Computed values

With CHGNet 0.3.0 (machine-learned potential), we obtain for cadmium mercury selenide (CdHgSe₂) in P4/nmm (superlattice, 2/2 stacking) a volume per atom of 25.5 Å^3/atom.
With r2SCAN, we obtain for intermetallic Ti₂AgAu in Pmm2 (superlattice, 3/3 stacking) a volume per atom of 17.0 Å^3/atom.
Calculations on cadmium mercury sulfide (CdHgS₂) in P4/mmm (superlattice, 1/1 stacking) with CHGNet 0.3.0 (machine-learned potential) yield a volume per atom of 21.3 Å^3/atom.
Calculations on Nb4Pt in R-3m with r2SCAN yield a volume per atom of 17.3 Å^3/atom.
Calculations on NaLiB₂C₂ in P3̄m1 (superlattice, 1/1 stacking) with PBEsol yield a volume per atom of 8.5 Å^3/atom.
With PET-MAD-S 1.6 (machine-learned potential), we obtain for rubidium copper gold carbide (Rb₂CuAuC₄) in P4/mmm (superlattice, 2/2 stacking) a volume per atom of 25.5 Å^3/atom.
Calculations on CuAuS₂F₂ in P2/c (superlattice, 2/2 stacking) with HSE06+D3(BJ) (remark: doubtful: it relaxed to a cell whose proportions differ from the given one's by over 8%) yield a volume per atom of 16.4 Å^3/atom.
Calculations on nickel tin nitride (NiSnN₂) in I4̄2d with SevenNet-l3i5 (machine-learned potential) yield a volume per atom of 13.3 Å^3/atom.
With PBEsol, we obtain for Sc2C in Fd-3m a volume per atom of 17.2 Å^3/atom.
With r2SCAN, we obtain for In₂SeS in P2/m (superlattice, 1/1 stacking) a volume per atom of 26.3 Å^3/atom.
Calculations on magnesium manganese tungsten oxide (MgMnW₂O₈) in P1̄ (superlattice, 2/2 stacking) with PET-OMat-S (machine-learned potential) (remark: not the ground state) yield a volume per atom of 11.8 Å^3/atom.
Calculations on intermetallic NiPtZn₆ in P4/nmm (superlattice, 2/2 stacking) with vdW-DF3-opt2 yield a volume per atom of 13.3 Å^3/atom.
With r2SCAN+D3(BJ)-ATM+SOC, we obtain for Mo3W3Si2 in R-3 (2 + 2 superlattice) a volume per atom of 14.6 Å^3/atom.
Calculations on intermetallic CuNi in P6̄m2 (superlattice, 3/3 stacking) with CHGNet 0.3.0 (machine-learned potential) yield a volume per atom of 11.2 Å^3/atom.
With PBEsol, we obtain for rutile SnO₂ in P4₂/mnm a volume per atom of 12.2 Å^3/atom. As measured, SnO2 (P42/mnm) has a volume of 11.92 Å³/atom (diffraction).
Calculations on BaMgPb in Pnma with PET-OMAD-S (machine-learned potential) yield a volume per atom of 32.4 Å^3/atom.
With MACE-MPA-0 (machine-learned potential), we obtain for Zn₂Cd₂SeTe₃ in R3m (superlattice, 4/4 stacking) a volume per atom of 31.6 Å^3/atom.
Calculations on rock salt InAs in Fm3̄m with SOGGA yield a volume per atom of 22.2 Å^3/atom. Experiment gives InAs (F-43m) a volume of 27.79 Å³/atom (diffraction).
With HSE06, we obtain for CaCoAuSiGe in Imm2 (superlattice, 1/1 stacking) (remark: doubtful) a volume per atom of 18.3 Å^3/atom.
Calculations on magnesium cadmium telluride (MgCdTe₂) in Pmmn (superlattice, 4/4 stacking) with MACE-MPA-0 (machine-learned potential) yield a volume per atom of 28.0 Å^3/atom.
Calculations on hafnium zirconium nickel silicide (HfZrNi₄Si₄) in Cmme (superlattice, 2/2 stacking) with MACE-MPA-0 (machine-learned potential) yield a volume per atom of 13.7 Å^3/atom.
Calculations on HfZrNi₂Au₂Al₂ in P3m1 (superlattice, 3/3 stacking) with PET-OMat-S (machine-learned potential) yield a volume per atom of 16.6 Å^3/atom.
Calculations on CsKCAs₂ in Cm (superlattice, 3/3 stacking) with PBEsol yield a volume per atom of 34.9 Å^3/atom.
Calculations on titanium niobium carbide (TiNbC) in P3m1 (superlattice, 1/1 stacking) with HSE06 yield a volume per atom of 13.3 Å^3/atom.